{"compound": "Pt3NiSi4", "space_group": "P2_1/m", "method": "r2SCAN+rVV10", "calculated band-gap energy [eV]": 0.00}
{"compound": "tetragonal ZrO2", "system": "(100)-oriented surface, slab thickness = 9.0 Å", "method": "PBE0@PBE", "calculated band-gap energy [eV]": 5.64, "experiment": "bulk ZrO2 (tetragonal, P42/nmc): band gap = 5.8 eV"}
{"compound": "chalcopyrite CuInSe2", "space_group": "I-42d", "system": "(110)-oriented surface, slab thickness = 10.2 Å", "method": "GGA-PBE", "calculated band-gap energy [eV]": 0.57, "experiment": "bulk CuInSe2 (chalcopyrite, I-42d): band gap = 1.04 eV (single crystal, 300 K, spectroscopic ellipsometry)"}
{"compound": "α-Ga2O3", "system": "(0001)-oriented surface, slab thickness = 4.5 Å", "method": "HSE06@PBE", "calculated band-gap energy [eV]": 3.89, "experiment": "bulk Ga2O3 (α, corundum, R-3c): band gap = 5.1 eV"}